DFT results

* ZrTaIr2 [Pm]: PBEsol (remark: without LO-TO splitting) maximum zone-center phonon frequency (no LO-TO splitting) 207 cm⁻¹
* Y3As2Bi [P-3m1]: HSE06 (remark: without LO-TO splitting) maximum zone-center phonon frequency (no LO-TO splitting) 208 cm⁻¹
* LiTl2AlF6 [Fm-3m]: SevenNet-l3i5 (machine-learned potential) (remark: without LO-TO splitting) maximum zone-center phonon frequency (no LO-TO splitting) 496 cm⁻¹
* hexagonal ZrO [P-62m], -0.8% uniaxial strain along [1-100]: HSE06 (remark: without LO-TO splitting) maximum zone-center phonon frequency (no LO-TO splitting) 542 cm⁻¹
* VSTe [R-3m]: rVV10 (remark: without LO-TO splitting) maximum zone-center phonon frequency (no LO-TO splitting) 306 cm⁻¹
* Al4N3P [P3m1]: HSE06 (remark: without LO-TO splitting) maximum zone-center phonon frequency (no LO-TO splitting) 796 cm⁻¹
* Pb3Sn2S2Se3 [R3m], biaxially strained by -1.5% in the (11-20) plane, cell otherwise fixed: PBEsol (remark: without LO-TO splitting) maximum zone-center phonon frequency (no LO-TO splitting) 228 cm⁻¹
* BaAu2As2 [P2_1/m]: PBEsol (remark: without LO-TO splitting) maximum zone-center phonon frequency (no LO-TO splitting) 185 cm⁻¹
* In2S [Cmcm]: HSE12s (remark: without LO-TO splitting) maximum zone-center phonon frequency (no LO-TO splitting) 155 cm⁻¹
* MgPtIn [F-43m]: HSE06 (remark: without LO-TO splitting) maximum zone-center phonon frequency (no LO-TO splitting) 230 cm⁻¹
* BaGa2O4 (barium gallate) [P6_322]: PBEsol (remark: without LO-TO splitting) maximum zone-center phonon frequency (no LO-TO splitting) 857 cm⁻¹
* Li2AgBiS4 [I-42m]: MACE-MPA-0 (machine-learned potential) (remark: without LO-TO splitting) maximum zone-center phonon frequency (no LO-TO splitting) 369 cm⁻¹
* SnB2O3Cl2 [P31m]: rVV10 (remark: without LO-TO splitting) maximum zone-center phonon frequency (no LO-TO splitting) 922 cm⁻¹
* SrAg2Te2 [P-3m1]: LDA (remark: without LO-TO splitting) maximum zone-center phonon frequency (no LO-TO splitting) 140 cm⁻¹
* Ta2TiMoP4 [P3m1]: PET-MAD-S 1.6 (machine-learned potential) (remark: without LO-TO splitting) maximum zone-center phonon frequency (no LO-TO splitting) 409 cm⁻¹
* Cs3Nb2BiO9 [P-3m1]: MACE-MPA-0 (machine-learned potential) (remark: without LO-TO splitting) maximum zone-center phonon frequency (no LO-TO splitting) 642 cm⁻¹
* GeTiO4 [Cmmm]: rigid-ion Morse (force field) (remark: without LO-TO splitting) maximum zone-center phonon frequency (no LO-TO splitting) 929 cm⁻¹
* ZnPd2Cu [Fm-3m], under biaxial strain of -0.8% in the (110) plane: CHGNet 0.3.0 (machine-learned potential) (remark: without LO-TO splitting) maximum zone-center phonon frequency (no LO-TO splitting) 157 cm⁻¹
* Ta2W2Cu [C2/m]: HSE06 (remark: without LO-TO splitting) maximum zone-center phonon frequency (no LO-TO splitting) 181 cm⁻¹
* LiBeAs [P63mc]: BEEF-vdW (remark: without LO-TO splitting) maximum zone-center phonon frequency (no LO-TO splitting) 481 cm⁻¹
* InCu2Sn4 [R-3m], under biaxial strain of -1% in the (11-20) plane: PBEsol (remark: without LO-TO splitting) maximum zone-center phonon frequency (no LO-TO splitting) 159 cm⁻¹
* monoclinic wolframite-type copper tungstate, under biaxial strain of +2% in the (010) plane: PBEsol (remark: not the ground state; without LO-TO splitting) maximum zone-center phonon frequency (no LO-TO splitting) 875 cm⁻¹; vs observed: unstrained CuWO4 (P-1): highest zone-centre phonon = 906 cm⁻¹ (single crystal, Raman scattering)
* HfAuCd2 [F-43m]: vdW-DF3-opt2 (remark: without LO-TO splitting) maximum zone-center phonon frequency (no LO-TO splitting) 140 cm⁻¹
* Hf2SnS3Se3 [P3m1]: rVV10 (remark: without LO-TO splitting) maximum zone-center phonon frequency (no LO-TO splitting) 325 cm⁻¹
* Mg2ZnI6 [C2/m], fixed Mg2CdI6 cell: rVV10 (remark: without LO-TO splitting) maximum zone-center phonon frequency (no LO-TO splitting) 227 cm⁻¹
* Ti2MoC2Si [P3m1]: PET-MAD-S 1.6 (machine-learned potential) (remark: without LO-TO splitting) maximum zone-center phonon frequency (no LO-TO splitting) 641 cm⁻¹
* CdCN2 (cadmium cyanamide) [I-42d]: PBEsol (remark: without LO-TO splitting) maximum zone-center phonon frequency (no LO-TO splitting) 2061 cm⁻¹
* GaAl2P3 [P3m1], uniaxial strain ε = +3% along [0001]: PBEsol (remark: without LO-TO splitting) maximum zone-center phonon frequency (no LO-TO splitting) 429 cm⁻¹
* W5Mo4 [I4/mmm], at a pressure of 2.5 GPa: r2SCAN (remark: without LO-TO splitting) maximum zone-center phonon frequency (no LO-TO splitting) 261 cm⁻¹
* CdZn3W4S16 [P2]: PBEsol (remark: without LO-TO splitting) maximum zone-center phonon frequency (no LO-TO splitting) 450 cm⁻¹
* MoCo2Al3 [P4/mmm]: PBEsol (remark: without LO-TO splitting) maximum zone-center phonon frequency (no LO-TO splitting) 402 cm⁻¹
* SrPtAgGe2 [I-4m2]: PBEsol (remark: without LO-TO splitting) maximum zone-center phonon frequency (no LO-TO splitting) 211 cm⁻¹